Task: estimate the HSE06 result for BaCd3O4 (space group Cmmm) (remark: doubtful: it includes the strain energy of another functional's geometry).
Answer: formation energy per atom -1.4 eV/atom

Task: estimate the LAK result for RuLa2SrO6 (space group R-3) (remark: doubtful: it includes the strain energy of another functional's geometry).
Answer: formation energy per atom -2.9 eV/atom

Task: estimate the MACE-MPA-0 (machine-learned potential) result for Pt2PdFe2Mn (space group P4mm) (remark: not the ground state).
Answer: formation energy per atom -0.2 eV/atom

Q: What does LDA give for Li2ZnBr2I2 (space group P1) (remark: doubtful: it includes the strain energy of another functional's geometry)?
A: The formation energy per atom is -1.4 eV/atom.

Q: What does vdW-DF give for FeCo2Si (space group Fm-3m)?
A: The formation energy per atom is -0.3 eV/atom.
Experimentally, it has a formation enthalpy of -0.398 eV/atom (powder, 298 K, high-temperature direct synthesis calorimetry).

Task: estimate the PBEsol result for CuLa3 (space group Pnma).
Answer: formation energy per atom 0.0 eV/atom

Task: estimate the PBEsol result for NbAg3Se2Te2 (space group Fmm2).
Answer: formation energy per atom -0.1 eV/atom

Task: estimate the r2SCAN result for GaFeO4 (space group I4_1md).
Answer: formation energy per atom -1.5 eV/atom

Task: estimate the RPA@r2SCAN result for TiSc2P3 (space group P-3m1).
Answer: formation energy per atom -1.5 eV/atom

Task: estimate the PBEsol result for Ta2Au3 (space group I4/mmm).
Answer: formation energy per atom -0.1 eV/atom

Q: What does PBEsol+D3 give for KRb4H5 (space group R-3m) (remark: doubtful: it includes the strain energy of another functional's geometry)?
A: The formation energy per atom is -0.3 eV/atom.

Task: estimate the HSE06 result for Cd6S2Se3Te (space group Cm).
Answer: formation energy per atom -0.7 eV/atom

Q: What does vdW-DF-cx give for HfSTe (space group F-43m)?
A: The formation energy per atom is -1.3 eV/atom.

Task: estimate the PBEsol result for In4AlN3Sb2 (space group Imm2).
Answer: formation energy per atom 0.0 eV/atom

Task: estimate the OFR2 result for PtCo3Y4 (space group P4/mmm) (remark: doubtful: it includes the strain energy of another functional's geometry).
Answer: formation energy per atom -0.4 eV/atom

Q: What does SevenNet-0 (machine-learned potential) give for Pt4HfScSi2 (space group Amm2)?
A: The formation energy per atom is -1.1 eV/atom.